MnFe5Pd2 (space group Pmmm), -2% biaxial strain in the (001) plane by r2SCAN meta-GGA → net magnetic moment μ 2.39 μB/atom
MnNi₃Pd (space group I4mm, #107) by DFT (PBEsol) → net magnetic moment μ 0.89 μB/atom
UCu₂Sn₂ (space group P4/nmm, #129) by r2SCAN meta-GGA → net magnetic moment μ 0.53 μB/atom
D03 Fe₃Si, spins alternating (110) planes by rev-vdW-DF2 → net magnetic moment μ 0.00 μB/atom; vs measured: Fe3Si (Fm-3m): saturation moment per atom 1.2 μB (saturation magnetization)
RbVBr₃ (space group P6₃/mmc, #194), +0.75% uniaxial strain along [1-100] by DFT (PBEsol) → net magnetic moment μ 0.60 μB/atom
Mo4Co3Ni3 (space group P3m1) by r2SCAN meta-GGA → net magnetic moment μ 0.65 μB/atom
Cs₂CuNiCl₆ (space group P3̄m1, #164), on the lattice of Rb2CuNiCl6 by r2SCAN+rVV10 → net magnetic moment μ 0.30 μB/atom
CsOsF₆ (space group R3̄m, #166), -0.5% uniaxial strain along [1-100] by r2SCAN meta-GGA → net magnetic moment μ 0.38 μB/atom
W3VS8 (space group P-6m2) by LDA (VWN) → net magnetic moment μ 0.03 μB/atom
WV₂SnS₈ (space group P2/m, #10) by r2SCAN+D3(BJ) → net magnetic moment μ 0.22 μB/atom
NpGa3 (space group P4/mmm), +0.75% uniaxial strain along [110] by HSE06 hybrid DFT (remark: not the ground state) → net magnetic moment μ 0.00 μB/atom
Bi₂RuFeO₆ (space group P4/mmm, #123), at 10 GPa by DFT-LDA → net magnetic moment μ 0.49 μB/atom